[HSE06] Mn4GaC2As [P-6m2], (11-20)-oriented surface, 4.4 Å film: near-Fermi-level density of states (DOS, window half-width ≈ 0.2 eV) = 0.263 states/eV per atom, DOS spin polarization near EF = 7.58 %, maximum local spin moment = 3.201 μ_B
[MS-PBEl] In2Te5(II) [C2/c], sheet, 2 layers: calculated lowest direct band-gap energy E_dir = 1.214 eV
[r²SCAN] A-La2O3: incompressibility = 122 GPa; vs observed: bulk modulus 113 GPa (powder, high-pressure equation of state)
[HSE06] Cu3Au-type Pt3In, Fe on the In site, 1 in 8 (remark: doubtful): net μ_spin per cell = 10.05 μ_B
[HSE06] MgZnS2 [P3m1], (11-20)-oriented surface, 3.9 Å film: valence band maximum below the vacuum level = 7.23 eV
[MACE-MPA-0 (machine-learned potential)] Ta5Mn4Rh [P4/mmm]: incompressibility = 232 GPa
[PET-MAD-S 1.6 (machine-learned potential)] Zr3Pd4 [R-3], Pt on the Pd site (site 2 of 3), 1 in 16: substitution energy E_sub = -0.70 eV
[TM] Ag2In3 [C2/m]: near-Fermi-level density of states (DOS, window half-width ≈ 0.2 eV) = 0.364 states/eV per atom
[PBEsol] Zr4Zn6AlSn5 [Fmmm]: near-Fermi-level density of states (DOS, window half-width ≈ 0.4 eV) = 0.430 states/eV per atom
[optB88-vdW] V4WRu [Cmmm], (100)-oriented surface, 4.2 Å film: near-Fermi-level density of states (DOS, window half-width ≈ 0.2 eV) = 1.397 states/eV per atom
[sX-LDA] CsBiSTe [R3m], (11-20)-oriented surface, 8.7 Å film (remark: doubtful: it includes the strain energy of another functional's geometry): γ_surf = 0.30 J m-2
[PBEsol] Ca5Cu2Cd [Fmmm], Al on the Cd site, 1 in 4: a-axis lattice constant = 11.01 Å, b = 11.02 Å, c lattice constant = 14.47 Å, average distance from the dopant site to its 10 nearest neighbors = 3.343 Å, relative variation of the volume per atom = -0.416 %
[LDA] NbAl [P4/nmm]: volume per atom = 16.8 Å³ per atom
[HSE06] Ni7GaP2 [I4/mmm]: near-Fermi-level density of states (DOS, window half-width ≈ 0.4 eV) = 0.297 states/eV per atom
[MACE-MPA-0 (machine-learned potential)] Cr2Ru4BeSn [P4/mmm]: volume per atom = 13.5 Å³ per atom
[MACE-MPA-0 (machine-learned potential)] Zr2PbO2 [I4/mmm]: incompressibility = 100 GPa
[HSE06] Sc2CrC2 [C2/m] (remark: doubtful: it includes the strain energy of another functional's geometry): enthalpy of formation = -0.29 eV per atom
[PBEsol] Co5InAl4 [P4/mmm], (101)-oriented surface, 8.4 Å film: calculated band-gap energy = 0.00 eV
[MS-PBEl] HCrO2 [Cc], neutral interstitial O, 32-atom cell, from the pure elements (remark: doubtful: it includes the strain energy of another functional's geometry): E_f = 3.60 eV
[SOGGA] TiAgZn2 [P4/mmm]: near-Fermi-level density of states (DOS, window half-width ≈ 0.4 eV) = 0.756 states/eV per atom
[r²SCAN] Ti4PdS8 [I-4m2], neutral Pd-on-Ti antisite defect, 26-atom cell, from the pure elements: E_f = 3.79 eV
[rev-vdW-DF2] 3R-MoS2 [R3m]: volume per atom = 17.8 Å³ per atom; vs observed: volume 17.61 Å³/atom (diffraction)
[PBEsol] LuScO3 [Pnma]: enthalpy of formation = -3.59 eV per atom
[HSE06] LaY3O6 [Cm]: electron band mass = 1.25 m_0
[PBEsol] ZnAlAsSe [R3m]: total (electronic + ionic) dielectric constant = 11.0
[r²SCAN] Ta6NbCo6 [R-3m] (remark: without LO-TO splitting): maximum zone-center phonon frequency (no LO-TO splitting) = 320 cm⁻¹
[PBEsol0] Al3PAsSb [C222]: calculated width of the largest electronic gap close to EF = 2.134 eV, calculated occupied-unoccupied gap = 2.134 eV
[HSE06] La3Ir3Ga2 [Cmcm], (010)-oriented surface, 11.8 Å film (remark: doubtful: it includes the strain energy of another functional's geometry): γ_surf = 0.88 J m-2
[r²SCAN] La2YLuO6 [P2_1/c], Ba on the La site, 1 in 8: substitution energy E_sub = 4.08 eV
[PET-OMAD-S (machine-learned potential)] La2AuSi2 [C2/m]: volume per atom = 23.2 Å³ per atom
[r²SCAN] Ta2NbCN2 [P3m1], (11-20)-oriented surface, 5.9 Å film: WF = 4.38 eV
[r²SCAN] TiAl7 [Fm-3m], neutral Al-on-Ti antisite, 32-atom cell, Al-rich: E_f = 0.18 eV